{"formula": "TaS₂", "case": "nanosheet", "xc": "DFT-PBE", "lattice parameter a [Å]": 3.339, "nearest-neighbor distance averaged over all atoms [Å]": 2.482, "height difference Δz between the highest and lowest atoms [Å]": 3.127, "shortest Ta–neighbor distance in the first coordination shell [Å]": 2.482, "largest Ta–ligand distance in the first coordination shell [Å]": 2.482}
{"formula": "α-Si₃N₄", "sg": "P31c", "case": "+2.4% biaxial strain in the (11-20) plane", "xc": "DFT-PBE", "lattice parameter a [Å]": 7.922, "c [Å]": 5.796, "ρ [g/cm³]": 3.017, "nearest-neighbor distance averaged over all atoms [Å]": 1.755, "shortest Si–neighbor distance in the first coordination shell [Å]": 1.746, "largest Si–ligand distance in the first coordination shell [Å]": 1.788, "measured": "unstrained Si3N4 (α, P31c): a = 7.766 Å, density = 3.2 g/cm³ (300 K)"}
{"formula": "GaAlB₂N₄", "sg": "Cm", "case": "+1.5% uniaxial strain along [001]", "xc": "DFT-PBEsol", "lattice parameter a [Å]": 10.53, "length of lattice vector b [Å]": 2.818, "c [Å]": 5.090, "ρ [g/cm³]": 4.344, "nearest-neighbor distance averaged over all atoms [Å]": 1.668, "shortest B–neighbor distance in the first coordination shell [Å]": 1.525}
{"formula": "KCuZrS₃", "sg": "Cmcm", "case": "+2% biaxial strain in the (100) plane", "xc": "DFT-PBE", "lattice parameter a [Å]": 3.746, "length of lattice vector b [Å]": 14.63, "c [Å]": 10.02, "ρ [g/cm³]": 3.507, "nearest-neighbor distance averaged over all atoms [Å]": 2.519, "shortest S–neighbor distance in the first coordination shell [Å]": 2.308, "measured": "KCuZrS3 (Cmcm): a = 3.73, b = 13.915, c = 9.754 Å (single crystal, 113 K, single-crystal X-ray diffraction, on the paper's own axes)"}
{"formula": "Ru₂Cl₃Br₃", "sg": "Amm2", "case": "+3% uniaxial strain along [100]", "xc": "rev-vdW-DF2", "lattice parameter a [Å]": 5.891, "length of lattice vector b [Å]": 10.72, "c [Å]": 6.206, "ρ [g/cm³]": 4.644, "nearest-neighbor distance averaged over all atoms [Å]": 2.423, "shortest Ru–neighbor distance in the first coordination shell [Å]": 2.381}
{"formula": "TaTi₃Si₄", "sg": "Pmmm", "case": "-2.4% biaxial strain in the (100) plane", "xc": "DFT (LDA)", "lattice parameter a [Å]": 3.621, "length of lattice vector b [Å]": 4.174, "c [Å]": 7.347, "ρ [g/cm³]": 6.534, "nearest-neighbor distance averaged over all atoms [Å]": 2.569, "shortest Ta–neighbor distance in the first coordination shell [Å]": 2.609}
{"formula": "LiLaSb₂O₇", "sg": "I4̄m2", "case": "-1.5% biaxial strain in the (001) plane", "xc": "DFT (LDA)", "lattice parameter a [Å]": 3.816, "c [Å]": 19.79, "ρ [g/cm³]": 5.779, "nearest-neighbor distance averaged over all atoms [Å]": 2.021, "shortest La–neighbor distance in the first coordination shell [Å]": 2.557, "largest La–ligand distance in the first coordination shell [Å]": 2.698}
{"formula": "BaZrNi₈Sn₂", "sg": "Cmmm", "xc": "DFT-PBE", "lattice parameter a [Å]": 5.110, "length of lattice vector b [Å]": 8.957, "c [Å]": 8.316, "ρ [g/cm³]": 8.162, "nearest-neighbor distance averaged over all atoms [Å]": 2.548, "shortest Zr–neighbor distance in the first coordination shell [Å]": 2.755}
{"formula": "aktashite (Cu₆Hg₃As₄S₁₂)", "case": "+1.5% uniaxial strain along [0001]", "xc": "DFT-PBEsol", "lattice parameter a [Å]": 13.57, "c [Å]": 9.387, "ρ [g/cm³]": 5.545, "nearest-neighbor distance averaged over all atoms [Å]": 2.303, "shortest Hg–neighbor distance in the first coordination shell [Å]": 2.528, "largest Hg–ligand distance in the first coordination shell [Å]": 2.561, "measured": "unstrained Cu6Hg3As4S12 (aktashite, R3): a = 13.73, c = 9.329 Å, density = 5.5 g/cm³"}
{"formula": "CuO", "sg": "P42/mmc", "xc": "DFT-PBE", "lattice parameter a [Å]": 2.952, "c [Å]": 5.160, "ρ [g/cm³]": 5.873, "nearest-neighbor distance averaged over all atoms [Å]": 1.960, "measured": "CuO (C2/c): density = 6.49 g/cm³"}
{"formula": "cubic GeTe", "xc": "DFT-PBEsol", "lattice parameter a [Å]": 5.892, "ρ [g/cm³]": 6.501, "nearest-neighbor distance averaged over all atoms [Å]": 2.946, "measured": "a = 6.01 Å (rocksalt), density = 5.97 g/cm³ (NaCl type, solid at the melting point)"}
{"formula": "Sn₂Ge₃Te₅", "sg": "C2/m", "xc": "DFT-PBE", "lattice parameter a [Å]": 14.48, "length of lattice vector b [Å]": 4.348, "c [Å]": 10.66, "ρ [g/cm³]": 6.215, "nearest-neighbor distance averaged over all atoms [Å]": 3.024, "lattice parameter β (conventional cell) [degrees]": 119.5}